Computed values

Formula; Space group; Case; Theory; Remark; Result; experimental value
Sc2CdHgIn2C4; P-4m2, tetragonal; 2/2 SL; GGA-PBE; -; E_f 0.81 eV/atom; -
Pt2GeSi; Pmc21, orthorhombic; -; GGA-PBEsol; doubtful: it includes the strain energy of another functional's geometry; E_f -0.60 eV/atom; -
Li2Al2P2IBr; P3m1; 1 + 1 superlattice; GGA-PBEsol; -; E_f -0.19 eV/atom; -
GeSiAs2O; Cc, monoclinic; -; MACE-MPA-0 (machine-learned potential); -; V/N 21.8 Å³ per atom; -
AlCdC2Ni6; P4/mmm, tetragonal; 1/1 SL; MACE-MPA-0 (machine-learned potential); -; V/N 11.1 Å³ per atom; -
ZrSnSe2S2; P3m1; 2 + 2 superlattice; r²SCAN; -; hole effective mass (harmonic mean over directions) 0.379 mₑ; -
tungsten disulphide; -; two-dimensional crystal, bilayer, one layer rotated by 180°, S at the hollow site; LDA; -; E_vac − E_CBM 4.14 eV; -
zinc-blende indium(III) antimonide; -; -; GGA-PBE; -; V/N 36.5 Å³ per atom; volume = 33.98 Å³/atom (diffraction)